DFT results

Compound	Space group	Method	E_f [eV atom⁻¹]	experimental value
orthorhombic Al₂CdO₄	Pnma	DFT (PBEsol)	-2.48	Al2CdO4 (cubic): formation enthalpy = -1916.9 kJ/mol (298 K)
monoclinic Cs₂F₆FrI₃	C2/m	DFT (PBEsol)	-1.93	-
tetragonal BGa₂In₂Sb₅	I-4m2	WC	0.12	-
trigonal Cs₂F₆Pd	P-3m1	vdW-DF2	-2.43	-
PdNiSn4	R-3m	DFT (PBEsol)	-0.33	-
Mo2N	Pmmn	r2SCAN+SOC	-0.36	Mo2N (I41/amd): formation enthalpy = -81.89 kJ/mol, or -0.2829 eV/atom (powder, 298 K, combustion calorimetry)
tetragonal GaO₂TeY	P4mm	r2SCAN meta-GGA	-2.28	-
rhombohedral Mg₂O₇Zn₅	R3m	DFT (PBEsol)	-1.80	-
tetragonal Cu₂ScZr	P4mm	r2SCAN+SOC	-0.12	-
GaAl4N2P3	I-4m2	DFT (PBEsol)	-0.65	-
cubic Ni₅Ta	F-43m	DFT (PBEsol)	-0.26	-
In4PSb3	Amm2	r2SCAN meta-GGA	-0.24	-